First-principles data

Formula; Symmetry; System; Theory; Result; experimental value
tetragonal Pt8Ti; I4/mmm, no. 139; -; r2SCAN; "ρ 19.59 g/cc; formation energy with respect to competing phases -38 meV/atom; cohesive energy per atom 6.06 eV atom⁻¹; DOS(EF) 0.97 per eV per atom"; -
Sb8Te9; R-3m; -; r2SCAN+rVV10; E_form -0.12 eV atom⁻¹; -
monoclinic GaInO3; -; -; PBEsol; V/N 12.4 A^3/atom; GaInO3 (P63/mmc): volume = 11.42 Å³/atom (diffraction)
orthorhombic Sn6IrRu; C2221, no. 20; -; r2SCAN; V/N 21.9 A^3/atom; -
tetragonal Y2TeO6; P42/mnm, no. 136; -; r2SCAN; E_form -2.71 eV atom⁻¹; -
cubic SnS; Im-3, no. 204; -; r2SCAN+rVV10; net spin moment 0.00 μB/atom; -
CaMgSi2N4; Pc; -; r2SCAN+rVV10; "shear modulus 88 GPa; E-modulus 223 GPa"; -
tetragonal VBeLiO4; I-4, no. 82; -; r2SCANh; calculated bandgap 5.02 eV; -
monoclinic Pr3CBr5; C2/m, no. 12; -; r2SCAN+rVV10; E_form -1.80 eV atom⁻¹; -
Ge5Te2; P-3m1; -; r2SCAN+rVV10, with faces that a learned potential relaxed and DFT didn't; formation energy of a 5 nm nanoparticle from MLIP-relaxed slabs (no DFT relaxation) 0.158 eV atom⁻¹; -
Mg4V4SiP15O48; P1; -; r2SCAN+U; E_form -2.60 eV atom⁻¹; -
Li3FeAl2O6; C2/m; neutral O vacancy, O-rich; r2SCAN+U; formation enthalpy 5.45 eV; -